First-principles data

With PBE, we obtain for K2NaOsO6 (space group Fm-3m) a max. atomic moment of 0.16 μB, a magnetization of 0.08 T, an abs((N_↑ − N_↓)/(N_↑ + N_↓)) at EF of 100 % and a min(E_non-FM) − EFM of 9 meV per magnetic atom.
With r2SCAN, we obtain for NaVTcO5 (space group #15) a total magnetic moment per atom of 0.00 μB/atom.
Calculations on trisodium phosphate (space group #225) with r2SCAN yield a total magnetic moment per atom of 0.00 μB/atom.
With r2SCAN, we obtain for LuCuSn (space group #216) a mean atomic volume of 21.2 Å^3/atom.
Calculations on Cs2Zn3S4 (space group C222) with r²SCAN+rVV10 yield a mass density of 4.38 g cm⁻³, an energy relative to competing phases of 37 meV per atom and a cohesive energy per atom of 3.25 eV per atom. In the lab, Cs2Zn3S4 (Cs2Mn3S4 type, Ibam) shows a density of 4.22 g/cm³ (directly measured density).
With r²SCANh, we obtain for antiferrodistortive strontium titanate a mean atomic volume of 11.8 Å^3/atom. When it is measured, the volume is 11.84 Å³/atom (diffraction).
With G0W0@r²SCAN, we obtain for LiClO4·H2O (space group #1) a minimum direct G0W0 band gap (r2SCAN starting point) of 10.45 eV and an energy difference between the lowest direct and fundamental quasiparticle gaps (G₀W₀, r²SCAN starting point) of 0.14 eV.
With r2SCAN, we obtain for LaNiIn (space group #189) a B0 of 77 GPa.
Calculations on Co7Ge (space group #229) (compare: mixture) with RPBE against the same mixture yield a ΔE_RPBE vs. competing-phase mixture of 81 meV per atom.
Calculations on KUS2 (space group R-3m) with r²SCANh yield a ΔEf of -1.99 eV per atom.
Calculations on Pu3Hf6C5 (space group #166) with PBE yield a max. atomic moment of 4.87 μB, a magnetization of 0.00 T, an abs((N_↑ − N_↓)/(N_↑ + N_↓)) at EF of 0.0 % and a min(E_non-FM) − EFM of -178 meV per magnetic atom.
With r²SCAN+rVV10, we obtain for Mg(OH)2 (space group Cm) a mass density of 2.50 g cm⁻³, an energy relative to competing phases of 46 meV per atom and a cohesive energy per atom of 4.30 eV per atom. In experiments on Mg(OH)2 (P-3m1), the cohesive energy is 2005.9 kJ/mol (enthalpy of atomisation at 298 K). In experiments on Mg(OH)2 (brucite, P-3m1), the density is 2.4 g/cm³.
With r2SCAN, we obtain for Co3Se2S (space group #59) a computed band gap of 0.00 eV.
Calculations on KCrOF4 (space group #79) with r²SCAN+U yield a mean atomic volume of 19.6 Å^3/atom.
Calculations on HfTiMn4Rh6 (space group C2/m) (transition: Curie) with PBE yield an energy of the disordered local moment (DLM) state above the ordered state of 45 meV per spin, a fraction of the local moment magnitude retained in the spin-disordered state of 100 % and a change in pressure from ordered to disordered local moments of -0.2 GPa.
Calculations on KCrV3O5 (space group Pm) with r²SCAN+U yield a total magnetic moment per atom of 0.00 μB/atom.